DFT results

Crystal & Symmetry & Case & Theory & Remark & Result & experiment \\
\hline
Eu3Co11C4 (europium cobalt carbide) & No. 191 & - & PBE+U & - & volume 12.0 Å³/atom & - \\
WMoC & I-4m2 & -0.8% uniaxial strain along [110] & DFT-PBEsol & - & a-axis lattice constant 4.262 Å; unit cell dimension c 8.003 Å; mass per unit volume 13.33 g/cm^3; nearest-neighbor distance averaged over all atoms 2.072 Å; shortest W–X distance (X in the first shell) 2.056 Å; maximum first-shell bond length around tungsten 2.132 Å & - \\
Ta2Mo2S5Se3 & Pm & +0.5% biaxial strain in the (001) plane & PBE+D3(BJ) & - & volume 19.1 Å³/atom & - \\
HgIn2Se4 (mercury indium selenide) & No. 82 & +1.5% equibiaxial strain in (001) & DFT-PBE & - & calculated smallest valence-to-conduction band gap at the same k-point 0.646 eV & unstrained HgIn2Se4 (I-4): band gap 1.58 eV (experimental column of Table 2) \\
GeNi6Si2 & No. 174 & under 5 GPa pressure & DFT-r2SCAN & - & volume 10.8 Å³/atom & - \\
6H-ZnS & P63mc & -1.5% uniaxial strain along [0001] & DFT-PBE & - & strain energy 1.633 meV per atom; uniaxial tensile stress (negative in compression) -1.727 GPa & - \\
ordered WGe0.5Si1.5 & No. 38 & - & DFT-PBEsol & - & a-axis lattice constant 4.569 Å; lattice parameter b 4.569 Å; unit cell dimension c 7.910 Å; mass per unit volume 10.55 g/cm^3; nearest-neighbor distance averaged over all atoms 2.609 Å; shortest Si–X distance (X in the first shell) 2.588 Å & - \\
Sb2FeGaO6 & R3 & - & WC & doubtful: it includes the strain energy of another functional's geometry & formation enthalpy -1.36 eV per atom & - \\